{"formula": "orthorhombic NbTaNa2O6", "sg": "#25", "case": "superlattice with 2/2 periodicity", "xc": "DFT-r2SCAN", "mean distance from Ta to its 6 nearest neighbours [Å]": 1.983}
{"formula": "PbSe", "case": "atomically thin sheet, double layer, interlayer rotation 180°, Pb–Pb eclipsed across the interface", "xc": "rev-vdW-DF2", "remark": "doubtful", "ionization energy [eV]": 6.21}
{"formula": "cubic Zn4MgHf", "sg": "#216", "case": "superlattice with 1/1 periodicity", "xc": "vdW-DF2", "remark": "doubtful: it includes the strain energy of another functional's geometry", "formation energy [eV/atom]": -0.09}
{"formula": "CoNiTe4", "sg": "P-3m1", "case": "1 + 1 superlattice", "xc": "DFT-PBEsol", "density of states within about 0.4 eV of the Fermi level [states/eV per atom]": 0.537}
{"formula": "monoclinic CoMnAs4", "sg": "#10", "xc": "DFT-PBEsol", "volume [Å³/atom]": 15.0}
{"formula": "hexagonal NbSSe", "sg": "#187", "xc": "optB88-vdW", "remark": "doubtful", "density of states within about 0.4 eV of the Fermi level [states/eV per atom]": 0.700}
{"formula": "hexagonal SnCu3", "sg": "#194", "xc": "MACE-MPA-0 (machine-learned potential)", "volume [Å³/atom]": 14.5, "observed": "SnCu3 (Cmcm): volume 14.29 Å³/atom (293 K, diffraction)"}
{"formula": "MgSc2O4", "sg": "I4/mmm", "xc": "DFT-r2SCAN", "mean electron effective mass [m_e]": 0.83}
{"formula": "CoCl2", "case": "atomically thin sheet, bilayer, 180° twist, Cl above subsurface Cl", "xc": "DFT-r2SCAN", "largest spin moment on one atom [μB]": 2.555}
{"formula": "ordered GaSe0.5S0.5", "case": "atomically thin sheet", "xc": "r2SCAN+rVV10", "remark": "doubtful", "ionization energy [eV]": 6.25}
{"formula": "InSbSe2Te", "case": "sheet, two layers, parallel, Te over In", "xc": "PET-OMat-S+D3(BJ) (machine-learned potential)", "binding energy of the two layers [J/m²]": 0.381}
{"formula": "marcasite-type FeSe2", "sg": "Pnnm", "xc": "DFT-HSE06", "theoretical band gap [eV]": 1.51, "observed": "band gap 0.9 eV"}